* Ba<sub>5</sub>Ga<sub>5</sub>Sn in P-6m2, no. 187, +3.6% biaxial strain in the (0001) plane: PET-OMAD-S (machine-learned potential) atomic volume 31.5 Å³/atom
* PtAgCu<sub>2</sub> in Pmm2, no. 25: DFT (PBEsol) atomic volume 13.7 Å³/atom
* MnCo<sub>2</sub>Pb in Fm-3m, no. 225: r2SCAN meta-GGA atomic volume 14.1 Å³/atom
* InNi<sub>4</sub>Ga<sub>3</sub> in R-3m, no. 166: DFT (PBEsol) atomic volume 12.7 Å³/atom
* Ga3SiCP2N in Pm: MACE-MPA-0 (machine-learned potential) atomic volume 15.1 Å³/atom
* Mn<sub>2</sub>TiS<sub>4</sub> in Cm, no. 8, -1.6% biaxial strain in the (001) plane: r2SCAN meta-GGA atomic volume 18.2 Å³/atom
* Ti3Si5C8 in P3m1: MACE-MPA-0 (machine-learned potential) atomic volume 11.5 Å³/atom
* C11H17NO3 in P1: r2SCAN+D4 atomic volume 8.5 Å³/atom; vs experiment: volume = 8.79 Å³/atom (150 K, diffraction)
* B2 PbS, at 6 GPa: HSE06 hybrid DFT atomic volume 21.9 Å³/atom; vs experiment: PbS (Fm-3m) at ambient pressure: volume = 26.15 Å³/atom (diffraction)
* ZrIrCo in Imma, no. 74: DFT (PBEsol) atomic volume 14.8 Å³/atom
* SrVS<sub>3</sub> in Cmc2<sub>1</sub>, no. 36: SevenNet-0 (machine-learned potential) atomic volume 21.2 Å³/atom
* TiPt<sub>2</sub>S<sub>3</sub>Se<sub>3</sub> in P3m1, no. 156, -0.8% biaxial strain in the (0001) plane: rev-vdW-DF2 atomic volume 20.3 Å³/atom
* C<sub>8</sub>H<sub>12</sub>S<sub>4</sub> in P-1, no. 2, at 1.5 GPa: HSE06+D3 atomic volume 10.1 Å³/atom
* Cd<sub>2</sub>Sn<sub>2</sub>PSb<sub>3</sub> in C2, no. 5, +1.2% biaxial strain in the (001) plane: SOGGA atomic volume 31.6 Å³/atom
* C<sub>10</sub>H<sub>12</sub>Br<sub>2</sub>CuN<sub>4</sub>O<sub>2</sub> in P-1, no. 2, at 4 GPa: BEEF-vdW atomic volume 9.7 Å³/atom; vs experiment: C10H12Br2CuN4O2 (P-1) at ambient pressure: volume = 10.84 Å³/atom (123 K, diffraction)
* ZnHg<sub>4</sub>SeTe<sub>4</sub> in Imm2, no. 44: PET-OMAD-S (machine-learned potential) atomic volume 32.1 Å³/atom
* TlSnBi in R3m, no. 160: PET-OMat-S (machine-learned potential) atomic volume 36.4 Å³/atom
* Y4SiO8 in C2/m, at 3 GPa: DFT (PBEsol) atomic volume 13.2 Å³/atom
* YCoAlGa in Cmc2<sub>1</sub>, no. 36: r2SCAN meta-GGA atomic volume 17.4 Å³/atom
* Pt<sub>3</sub>Pd<sub>2</sub>In in Fddd, no. 70, at 10 GPa: MACE-MPA-0 (machine-learned potential) atomic volume 15.4 Å³/atom
* CH<sub>3</sub>Cl<sub>3</sub>Sn in Pnma, no. 62, at 4 GPa: r2SCAN+D3(BJ) atomic volume 15.5 Å³/atom; vs experiment: CH3Cl3Sn (Pnma) at ambient pressure: volume = 20.38 Å³/atom (293 K, diffraction)
* TeO2 in Ima2: HSE06 hybrid DFT atomic volume 17.1 Å³/atom; vs experiment: TeO2 (P41212): volume = 14.66 Å³/atom (diffraction)
* NbAuMg in P63/mmc: SCAN atomic volume 17.1 Å³/atom
* Sn<sub>3</sub>SiO<sub>8</sub> in I-42m, no. 121: vdW-DF2 atomic volume 11.6 Å³/atom
* Hf<sub>5</sub>Si in Cmmm, no. 65, at 5 GPa: DFT (PBEsol) (remark: doubtful: it relaxed to a cell whose proportions differ from the given one's by over 8%) atomic volume 18.9 Å³/atom
* Mg2Pb3S3Se2 in Imm2, at 4 GPa: MACE-MPA-0 (machine-learned potential) atomic volume 23.2 Å³/atom
* Tl<sub>2</sub>TaCl<sub>2</sub>Br<sub>4</sub> in C2/m, no. 12: r2SCAN meta-GGA atomic volume 30.2 Å³/atom
* SmFeGe in P4/nmm, no. 129: PET-OMat-S (machine-learned potential) atomic volume 19.3 Å³/atom
* Ru<sub>4</sub>IrCu<sub>3</sub>Al<sub>8</sub> in Amm2, no. 38: PET-OMat-S (machine-learned potential) atomic volume 13.5 Å³/atom
* MnNi<sub>10</sub> in C2/m, no. 12, +1.2% uniaxial strain along [010]: SevenNet-0 (machine-learned potential) atomic volume 10.9 Å³/atom
* Y<sub>4</sub>SiPTeSe in Imma, no. 74, C2/m order with 100% unlike pairs: SevenNet-0 (machine-learned potential) atomic volume 25.7 Å³/atom
* Cd<sub>5</sub>Sn<sub>3</sub> in P4/mmm, no. 123: HSE06 hybrid DFT atomic volume 24.5 Å³/atom